Calculated properties

As measured, SrAl2O4 (P21) has a volume of 13.71 Å³/atom (diffraction). With r2SCAN meta-GGA, we obtain for hexagonal strontium monoaluminate (P6_322) a V/N of 14.0 Å^3/atom.
With r2SCAN meta-GGA, we obtain for Ni4GaGe3 (P21/m) a V/N of 13.2 Å^3/atom.
With rev-vdW-DF2, we obtain for Ac2BiI2 (R-3m) a V/N of 43.1 Å^3/atom.
Calculations on monoclinic ThNdP3Se (P2_1/m) with r2SCAN meta-GGA yield a V/N of 23.3 Å^3/atom.
Calculations on FeB-type CuY (Pnma) with r2SCAN meta-GGA yield a V/N of 21.5 Å^3/atom.
Calculations on Ni7Cd2B7 (Pmmn) with r2SCAN meta-GGA yield a V/N of 9.5 Å^3/atom.
In the lab, CdBa2As2 (Cmc21) shows a volume of 32.18 Å³/atom (150 K, diffraction). With r2SCAN meta-GGA, we obtain for tetragonal CdBa2As2 (I4/mmm) a V/N of 38.3 Å^3/atom.
Calculations on tetragonal K2CsBN2 (I4/mmm) with r²SCAN+rVV10 yield a V/N of 20.6 Å^3/atom.
Measurements on TaSi2 (P6422) find a volume of 14.47 Å³/atom (diffraction). With r2SCAN meta-GGA, we obtain for orthorhombic TaSi2 (tantalum disilicide) (Cmcm) a V/N of 14.9 Å^3/atom.
Calculations on Zr3Si5 (P-62m) with r2SCAN meta-GGA yield a V/N of 16.7 Å^3/atom.
Calculations on tetragonal CuNdOSe (P4/nmm) with r2SCAN meta-GGA yield a V/N of 17.5 Å^3/atom.
With DFT (PBEsol), we obtain for orthorhombic Os2SrB2 (Fddd) a V/N of 15.2 Å^3/atom.
Calculations on orthorhombic Cu4Pd4Th3 (Immm) with DFT (PBEsol) yield a V/N of 18.4 Å^3/atom.
Calculations on rhombohedral TiBeNd2O6 (R-3) with r2SCAN meta-GGA yield a V/N of 10.7 Å^3/atom.
With r2SCAN meta-GGA, we obtain for LaPtP (P63/mmc) a V/N of 21.2 Å^3/atom.
Experimentally, PbPd2Li (Fm-3m) has a volume of 16.26 Å³/atom (diffraction). Calculations on cubic PbPd2Li (Fm-3m) with DFT (PBE) yield a V/N of 17.1 Å^3/atom.
With r²SCAN+rVV10, we obtain for orthorhombic AcYS3 (Pnma) a V/N of 26.2 Å^3/atom.
With r²SCAN+rVV10, we obtain for monoclinic UGa2O6 (Cm) a V/N of 12.0 Å^3/atom.
Calculations on triclinic YBi3As4O16 (P1) with r2SCAN meta-GGA yield a V/N of 13.2 Å^3/atom.
With r²SCAN+rVV10, we obtain for Pb3Cu2Si2S8 (C2) a V/N of 23.0 Å^3/atom.
With r2SCAN meta-GGA, we obtain for cubic perovskite CsCaCl3 (Pm-3m) a V/N of 31.6 Å^3/atom.
With r2SCAN meta-GGA, we obtain for hexagonal PdMgSm (P-62m) a V/N of 22.4 Å^3/atom.
Calculations on orthorhombic HfPoS (Pnma) with r2SCAN meta-GGA yield a V/N of 29.5 Å^3/atom.
With r2SCAN meta-GGA, we obtain for rhombohedral calcium monouranate a V/N of 12.7 Å^3/atom.
Calculations on W4TcP5 (C2) with r2SCAN meta-GGA yield a V/N of 14.3 Å^3/atom.
With r2SCAN meta-GGA, we obtain for cubic ZrCo2Ge (Fm-3m) a V/N of 13.7 Å^3/atom.
Calculations on orthorhombic AgCaSF (Ibam) with r2SCAN meta-GGA yield a V/N of 17.3 Å^3/atom.
Experiment gives Mg2GeO4 (Fd-3m) a volume of 10.01 Å³/atom (diffraction). With r2SCAN meta-GGA, we obtain for gamma-magnesium orthogermanate a V/N of 10.0 Å^3/atom.
Experimentally, ZnF2 (P42/mnm) has a volume of 11.55 Å³/atom (diffraction). With r2SCAN meta-GGA, we obtain for tetragonal zinc difluoride a V/N of 11.5 Å^3/atom.
With DFT (PBE), we obtain for LaNiAsO (P4/nmm) a V/N of 17.7 Å^3/atom.
Experimentally, Ni2Mg (P63/mmc) has a volume of 13.29 Å³/atom (diffraction). Calculations on cubic Ni2Mg (Fd-3m) with r2SCAN meta-GGA yield a V/N of 12.8 Å^3/atom.
With r2SCAN meta-GGA, we obtain for tetragonal Sn2GaNb4Ti (I4/mcm) a V/N of 18.1 Å^3/atom.